Simulation summary

Compound & Symmetry & Functional & Cell volume per atom [Å3/atom] & experimental value \\
\hline
orthorhombic MgCs2Cl4 & Pnma & r2SCAN+rVV10 & 33 & volume 34.72 Å³/atom (diffraction) \\